First-principles data

crystal  space group  system  functional  atomic volume [Å3/atom]  measured
Ti₂CF₂  R3̄m, No. 166  -  r2SCAN+rVV10  11  -
Cs2K8U5O20  C2/m  no spin  r2SCAN+rVV10  18  -
MoSiO4  I41/a  no spin  r2SCAN  9  -
LiClF2  C2/c  -  r2SCAN+rVV10  14  -
La4URu2  C2/c  -  r2SCAN  29  -
Ba₃AgAuO₅  C2/c, No. 15  -  r2SCAN  18  -
AcAsS  Pnma, No. 62  -  r2SCAN+D4  26  -
YCdSn  I4/mmm, No. 139  -  r2SCAN  25  -
Na₃Ge₃AsP₂  R3m, No. 160  -  r2SCAN  23  -
NaInBr₂  P4/mmm, No. 123  -  r2SCAN+rVV10  32  -
cristobalite-type BAsO₄  I4̄, No. 82  -  HSE06  12  volume = 11.26 Å³/atom (diffraction)
LiYCSe  C2/m, No. 12  -  r2SCAN+rVV10  17  -
LaAuAl₄Si₂  R3̄m, No. 166  -  r2SCAN  20  -
Ag₂ScInF₁₂  P1̄, No. 2  -  r2SCAN+rVV10  14  -
Sn₃SeS₂  Ama2, No. 40  -  r2SCAN  27  -
TiNb₂Re  Fm3̄m, No. 225  -  r2SCAN  17  -